DFT results

formula	space group	case	measured	method	remark	result
Zn2NiPd	Pmmm	Au dopant on a Pd site, substituted fraction x = 1/8	-	PET-OMat-S (machine-learned potential)	-	substitution energy 0.69 eV
Al4TaTi	Amm2	neutral missing Al atom (site 3 of 4), 36-atom host supercell	-	PBE	-	density of electronic states g(E) within roughly 0.4 eV on either side of the Fermi level 0.448 states/eV per atom
TiS2	P-3m1	-	formation enthalpy = -407.1 kJ/mol (hexagonal, 298 K)	PET-MAD-S 1.6 (machine-learned potential)	doubtful: it includes the strain energy of another functional's geometry	heat of formation -1.51 eV per atom
MoTiN2	Pmm2	neutral missing Ti atom, 32-atom supercell, elemental reference states	-	r²SCAN	-	defect formation energy 5.32 eV
TiWC2(10-10) surface	R-3m	4.4 Å thick film	-	MACE-MPA-0 (machine-learned potential)	-	γ_surf 3.35 J/m^2
Al2PAs	R3m	Zn dopant on an Al site (next to 4 As), substituted fraction x = 1/16	-	HSEsol	-	computed maximum bandgap in the neighbourhood of the Fermi energy 1.587 eV; computed highest occupied to lowest unoccupied eigenvalue gap 0.000 eV
B2CSe	R3m	nanosheet, 2-layer	-	PBE	-	directional harmonic mean hole mass ⟨1/mh*⟩⁻¹ 0.252 m_0
Cd4ZnSe5	Cm	-	-	Stillinger-Weber (force field)	-	Debye temperature (elastic) 259.1 K
Ga2Al3AsSb4	Imm2	-	-	LDA	-	computed bandgap 0.39 eV
Pt	-	neutral lattice vacancy, 27-atom supercell, elemental reference states	Pt (fcc, Fm-3m): vacancy formation energy = 1.49 eV (monovacancy, from mono- and divacancy analysis of self-diffusion)	GFN1-xTB (tight binding)	-	defect formation energy -0.30 eV
AgScS2(11-20) surface	R3m	3.7 Å thick film	-	PBEsol	-	γ_surf 0.47 J/m^2
MoW2N3	P-6m2	biaxially strained by +2% in the (0001) plane	-	r²SCAN	-	density of electronic states g(E) within roughly 0.4 eV on either side of the Fermi level 0.534 states/eV per atom
TiN	P63/mmc	O dopant on a N site, substituted fraction x = 1/18	-	r²SCAN	-	density of electronic states g(E) within roughly 0.4 eV on either side of the Fermi level 0.385 states/eV per atom
Al3Ga3As4Sb2	Cm	-	-	PET-OMat-S+D3(BJ) (machine-learned potential)	-	G_Hill 35.95 GPa; VRH-averaged elastic modulus E 90.60 GPa; largest normal-mode wavenumber at the simulation cell's Brillouin-zone center 352.9 cm⁻¹; ΔE_mix vs. Imm2 Ga3As2Sb and Imm2 Al3As2Sb 1.017 meV/atom
AlYO3	Imma	neutral missing O atom (5-fold site), 40-atom supercell, elemental reference states	-	PBE	doubtful: it includes the strain energy of another functional's geometry	defect formation energy 6.39 eV
Ge5S2Te3(010) surface	Cm	8.0 Å thick film	-	PBEsol	-	valence band maximum below the vacuum level 4.81 eV
PdCo	-	thin (100)-oriented layer, slab thickness ca. 8 Å, Miller indices {110} in the underlying cubic lattice, Ir substitution at the outermost Pd positions	-	PBEsol	-	density of electronic states g(E) within roughly 0.2 eV on either side of the Fermi level 1.261 states/eV per atom; spin polarization ratio near the Fermi energy -50.65 %; max. atomic spin moment ms 1.970 μB
Ag4Mg3Li	Im-3m	-	-	PBEsol	-	density of electronic states g(E) within roughly 0.4 eV on either side of the Fermi level 0.324 states/eV per atom
GaAlLu2B8	Amm2	neutral antisite Ga on the B sublattice (site 2 of 5), 24-atom host supercell	-	PBEsol	-	density of electronic states g(E) within roughly 0.4 eV on either side of the Fermi level 0.145 states/eV per atom
stishovite (SiO2)	P42/mnm	(100) surface, 10.5 Å film	SiO2 (amorphous): mean surface energy = 0.259 J/m² (296 K, heat of solution)	revPBE	doubtful: it includes the strain energy of another functional's geometry	γ_surf 0.84 J/m^2
MgZn3O4	Cm	Mn substituting for Zn (site 2 of 3), 1 in 12	-	revPBE	-	cell spin magnetic moment 5 μB; max. atomic spin moment ms 4.450 μB
Co2MoTi3(110) surface	Fmm2	6.4 Å thick film	-	EAM (force field)	-	γ_surf 1.78 J/m^2
rock salt LaSb(110) surface	-	9.1 Å thick film	-	PBE	doubtful: it includes the strain energy of another functional's geometry	γ_surf 0.91 J/m^2
Li2RbH3(11-20) surface	P-3m1	5.0 Å thick film	-	HSE06	doubtful: the cells may differ in a second way, such as a distortion that only some of them made, so their differences needn't come from the stated change	electron affinity (EA) 0.95 eV
Al2Se3	Cc	neutral Se vacancy (site 3 of 3), 30-atom cell	undoped Al2Se3 (Cc): band gap = 3.1 eV	LDA	-	computed maximum bandgap in the neighbourhood of the Fermi energy 1.865 eV; computed highest occupied to lowest unoccupied eigenvalue gap 1.865 eV
SiGe	Pmma	P dopant on a Si site, substituted fraction x = 1/16	-	PBE	doubtful: it includes the strain energy of another functional's geometry	substitution energy 0.50 eV
Zr3HfO8	Amm2	-	-	PBE+U	-	computed bandgap 4.15 eV
D03 AlFe3	-	-	ordered moment = 1.46 μB (D03, for Fe, 298 K, A site, neutron diffraction)	r²SCAN	-	density of electronic states g(E) within roughly 0.2 eV on either side of the Fermi level 0.946 states/eV per atom; avg. Fermi velocity vF 3.050 10⁵ m/s; spin polarization ratio near the Fermi energy -64.37 %; max. atomic spin moment ms 2.578 μB
Ti4Si3Ge	P2/m	-	-	PBEsol	-	density of electronic states g(E) within roughly 0.4 eV on either side of the Fermi level 0.584 states/eV per atom
SOD-MgO(001) surface	-	6.6 Å thick film	MgO (Fm-3m): surface energy = 1.2 J/m² ((001) face, extrapolated to 0 K)	SevenNet-l3i5 (machine-learned potential)	-	γ_surf 2.15 J/m^2
Ge6Si	C2/m	-	-	r2SCAN+rVV10	doubtful: it includes the strain energy of another functional's geometry	heat of formation 0.02 eV per atom
NiPt2Co(110) surface	Pmmm	6.4 Å thick film	-	PET-OMat-S (machine-learned potential)	-	γ_surf 1.73 J/m^2